Simulation summary

As measured, unstrained Ni3Sn (P63/mmc) has a volume of 12.89 Å³/atom (diffraction). DFT-r2SCAN gives Ni3Sn in P63/mmc (-1% uniaxial strain along [0001]) a volume of 12.5 Å³/atom.
DFT-HSE06 gives CaPd<sub>4</sub>O<sub>8</sub> in R-3m, No. 166 a volume of 14.1 Å³/atom.